DFT results

Measurements on MgAl2O4 (Fd-3m) find a volume of 9.87 Å³/atom (diffraction). optB88-vdW gives normal spinel magnesium aluminium oxide a volume of 9.6 Å³/atom.
In experiments on TlCl (Pm-3m), the volume is 29.68 Å³/atom (diffraction). r²SCAN0 predicts that thallous chloride [#221] has a volume of 28.3 Å³/atom.
Measurements on ZnCO3 (R-3c) find a volume of 9.39 Å³/atom (diffraction). r²SCANh gives calcite-type zinc(II) carbonate a volume of 9.3 Å³/atom.
Experimentally, SmCrO3 (Pm-3m) has a volume of 11.50 Å³/atom (diffraction). optB88-vdW gives perovskite samarium orthochromite a volume of 11.4 Å³/atom.
Experiment gives Co2TiGa (Fm-3m) a volume of 12.47 Å³/atom (diffraction). HSE06 hybrid DFT predicts that Heusler Co2TiGa has a volume of 12.7 Å³/atom.
Measurements on CsLaP4O12 (P21) find a volume of 16.23 Å³/atom (293 K, diffraction). r2SCAN meta-GGA predicts that CsLaP4O12 [#4] has a volume of 16.6 Å³/atom.
In experiments on CoCl2 (R-3m), the volume is 21.09 Å³/atom (diffraction). B3LYP predicts that CdCl2-type CoCl2 [R-3m] (remark: it relaxed far from the starting structure) has a volume of 31.6 Å³/atom.
When Ti3Ir (Pm-3n) is measured, the volume is 15.71 Å³/atom (diffraction). AM05 gives A15 Ti3Ir a volume of 15.2 Å³/atom.